First-principles data

BeCdSe₂ (beryllium cadmium selenide) (No. 115), +1% (001) biaxial strain by hybrid DFT (HSE06) => calculated direct band gap 2.509 eV
AsB₂Cs₆P₃ (No. 1) by PBEsol+SOC => calculated direct band gap 1.699 eV
Ba₂SrCaSe₄ (barium strontium calcium selenide) (No. 10), at the lattice parameters of Ba₂SrCaTe₄ by DD-r²SCANH => calculated direct band gap 3.841 eV
magnesium orthotitanate (Mg₂TiO₄) (No. 55) by vdW-DF-cx => calculated direct band gap 2.560 eV
tetragonal perovskite potassium niobate, -1.5% uniaxial deformation along [001] by DD-RSH-CAM => calculated direct band gap 4.913 eV
HRhSe₂ (No. 31), at the lattice parameters of HRhS₂ by HSE06+D3(BJ) => calculated direct band gap 0.752 eV
CdZnS₂ (cadmium zinc sulfide) (No. 31), at the lattice parameters of CdZnSe₂ by HSE03 => calculated direct band gap 1.929 eV
BaScCuTe₃ (barium scandium copper telluride) (No. 63) by hybrid DFT (HSE06) => calculated direct band gap 1.278 eV
ScAuGe (F-43m), -0.8% uniaxial strain along [111] by GW (G₀W₀@HSE06) => calculated direct band gap 1.183 eV
6H-silicon carbide, -0.5% (101̄0) biaxial strain by LC-ωPBE => calculated direct band gap 9.168 eV; vs lab value: unstrained SiC (3C, F-43m): smallest direct gap = 6.0 eV (298 K)
rhombohedral perovskite lanthanum gallate, +2.4% uniaxial deformation along [11̄00] by B1WC => calculated direct band gap 5.149 eV; vs lab value: unstrained LaGaO3 (Pnma): band gap = 4.4 eV
Bi₂GeS₄ (No. 166) by DD-RSH-CAM => calculated direct band gap 1.048 eV